Calculated properties

Task: estimate the PBEsol result for CuSnBi (R-3m) (at 3 GPa).
Answer: calculated bandgap energy 0.00 eV

Q: What does r2SCAN give for cubic LiNbIrGa (F4̄3m, no. 216)?
A: The calculated bandgap energy is 0.61 eV.

Q: What does PBEsol give for monoclinic Fe₂Pd₈Pt (C2/m, no. 12)?
A: The calculated bandgap energy is 0.00 eV.

Task: estimate the HSE06+D3 result for monoclinic C₁₂H₁₄N₄O₂ (P2₁/c, no. 14) (at 1.5 GPa).
Answer: electron effective mass 2.19 m_0

Task: estimate the SevenNet-0 (machine-learned potential) result for orthorhombic Co₄PtCu (Pmm2, no. 25).
Answer: average volume per atom 11.8 A^3/atom

Task: estimate the TPSS result for trigonal InAl₂P₂As (P3m1, no. 156) (on the lattice of GaAl2P2As).
Answer: electron effective mass 0.38 m_0

Task: estimate the r2SCAN result for Mg4Hf4Cu3AgIn4 (P-43m) (remark: doubtful).
Answer: electronic density of states near the Fermi level (within about 0.4 eV) 0.394 states/eV per atom

Task: estimate the r2SCAN result for Co (Pm-3n).
Answer: elastic stiffness coefficient c44 58.89 GPa, maximum site-projected spin moment 1.992 μB, Poisson's ratio from the Hill-averaged bulk and shear moduli 0.333, longitudinal acoustic velocity (polycrystalline average) 5.997 km s⁻¹, transverse sound velocity vt of the polycrystalline aggregate 3.001 km s⁻¹ and Debye temperature from elastic wave velocities 451.7 K
In experiments on Co (P63/mmc), the ordered moment is 1.71 μB (powder, for Co) and the transverse speed of sound is 3000 m/s. In experiments on Co (hcp, P63/mmc), the longitudinal speed of sound is 5798 m/s (polycrystal). In experiments on Co (phase not stated), the Poisson's ratio is 0.31 (polycrystal, derived from measured elastic moduli) and the Debye temperature is 385 K (100 to 300 K, calorimetric, chosen to fit specific heat at 100-300 K).

Q: What does r2SCAN give for tetragonal Ba₂HgSe₂F₂ (P4̄m2, no. 115)?
A: The electron effective mass is 0.32 m_0.

Task: estimate the LDA result for B2Al3N4P (I-4m2) (remark: doubtful).
Answer: hole effective mass mh* harmonically averaged over directions 0.491 m_0

Q: What does r2SCAN give for hexagonal FeCoPt₂Ni₂ (P6̄m2, no. 187) (at 4 GPa)?
A: The total magnetic moment per atom is 1.22 μ_B/atom.

Q: What does HSE06 give for tetragonal Zr₅Ru₄In (P4/mmm, no. 123) (+1.2% uniaxial strain along [100])?
A: The energy difference ΔE with respect to the unstrained lattice is 2.219 meV/atom and the σ (uniaxial, tension positive) is 3.286 GPa.